Computed values

crystal & space group & system & theory & remark & highest zone-center phonon frequency [cm⁻¹] & expt. \\
\hline
Zn$_3$Pt$_2$Sr & No. 191 & +1.12% shear strain between [11-20] and [1-100] & DFT (r2SCAN) & without LO-TO splitting & 219 & - \\
Zn$_2$Mg$_2$S$_3$Te & No. 38 & - & hybrid DFT (HSE06) & without LO-TO splitting & 381 & - \\
SnZrTe$_4$ & No. 10 & - & HSE06+D3(BJ) & without LO-TO splitting & 219 & - \\
Ni$_2$Co$_2$Ru & No. 166 & +1.6% biaxial strain in the (0001) plane, other dimensions held & DFT (r2SCAN) & without LO-TO splitting & 274 & - \\
Sc$_3$LuO$_6$ & No. 146 & - & DFT (PBEsol) & without LO-TO splitting & 633 & - \\
NbAsS & No. 71 & -3% uniaxial strain along [001] & DFT (r2SCAN) & without LO-TO splitting & 309 & - \\
Al$_2$NP & No. 156 & -0.8% biaxial strain in the (11-20) plane & DFT (r2SCAN) & without LO-TO splitting & 678 & - \\
epsilon-TiO & - & +3% biaxial strain in the (0001) plane & HSE12 & without LO-TO splitting & 566 & - \\
Ga$_2$In$_5$N$_7$ & No. 160 & - & DFT (r2SCAN) & without LO-TO splitting & 684 & - \\
β-WB & Cmcm & - & DFT (PBEsol) & without LO-TO splitting & 674 & - \\
SnZnS$_3$ & No. 148 & - & MACE-MPA-0+D3(BJ) (machine-learned potential) & without LO-TO splitting & 347 & - \\
FeSi & No. 221 & +3% biaxial strain in the (001) plane & hybrid DFT (HSE06) & without LO-TO splitting & 289 & unstrained FeSi (cubic B20, P213): highest zone-centre phonon = 454 cm⁻¹ (single crystal, 4 K, far-infrared reflectivity) \\
Pd$_2$YAs$_2$ & No. 164 & - & hybrid DFT (HSE06) & without LO-TO splitting & 216 & - \\
AuAgPt$_2$ & No. 10 & +2% biaxial strain in the (001) plane, other dimensions held & DFT (r2SCAN) & without LO-TO splitting & 174 & - \\
ZnCuAgSiSe$_4$ & No. 82 & - & DFT (PBEsol) & without LO-TO splitting & 392 & - \\
Ni$_2$Nb & No. 63 & +1.6% biaxial strain in the (001) plane, other dimensions held & SevenNet-0 (machine-learned potential) & without LO-TO splitting & 221 & - \\